Within GGA-PBE, CoAuAs2S2 [P21] (remark: without LO-TO splitting) is found to have a maximum zone-center phonon frequency (no LO-TO splitting) of 303 1/cm.
orthorhombic WSiGe (010) [Pmmn, no. 59] (8.0 Å thick) was studied in GGA-PBEsol, where its surface energy σ equals 2.18 J/m².
trigonal VTaC [P3m1, no. 156] was studied in GGA-PBEsol, where its average volume per atom equals 12.2 A^3/atom.
A neutral single vacancy in body-centered cubic Nb (32-atom supercell, elemental reference states) was studied in GGA-PBE (remark: doubtful: it includes the strain energy of another functional's geometry), where its formation energy E_f equals 2.22 eV. In the lab, Nb (Im-3m) shows a vacancy formation energy of 2.65 eV (by positron annihilation).
Within GGA-PBEsol, an atomically thin sheet of SnO is found to have a lattice constant a of 3.782 Å and a z_max − z_min of the atomic positions of 2.355 Å.
Within WC, bismuth incorporated on the selenium sublattice in orthorhombic ordered ZnS0.75Se0.25 [Pmm2, no. 25] (substituted fraction x = 1/4) (remark: doubtful: the moment doesn't fit the electron count, so bands are partly filled on this k-mesh) is found to have a total spin moment per cell of 0.776 μB and a maximum local spin moment of 0.340 μB.
Within PBE+D3(BJ), monoclinic ordered In0.25Ga0.5Al0.25P (010) [Cm, no. 8] (4.0 Å thick) (remark: doubtful: it includes the strain energy of another functional's geometry) is found to have a surface energy σ of 0.80 J/m².
Within GGA-PBEsol, cubic Pd [Fm-3m, no. 225] (remark: doubtful) is found to have a density of states within about 0.4 eV of the Fermi energy of 1.576 states/eV per atom.
Within WC, gallium incorporated on the magnesium sublattice in CaIrO3-type MgNaF3 (16.7% Ga doping) is found to have a total spin moment per cell of 0.928 μB and a maximum local spin moment of 0.415 μB.
Within r2SCAN meta-GGA, orthorhombic ZrSSe [Imma, no. 74] is found to have a lattice constant a of 7.462 Å, a length of lattice vector b of 7.654 Å and a cell length c of 10.60 Å.
tetragonal Al2RuCo (110) [P4/mmm, no. 123] (8.2 Å thick) was studied in PW91, where its computed electronic band gap equals 0.00 eV.
Within GGA-PBE, hexagonal ordered Ta0.5Nb0.5C (11-20) [P-6m2, no. 187] (6.1 Å thick) is found to have an electron work function of 3.79 eV.